Calculations on LiCN in Pmmn, No. 59 with DFT-HSE06 yield a volume of 12.1 Å³/atom. In experiments on LiCN (Pnma), the volume is 17.69 Å³/atom (diffraction).
With DFT-r2SCAN, we obtain for GaIn2Au6 in P-62m, No. 189 a volume of 18.4 Å³/atom.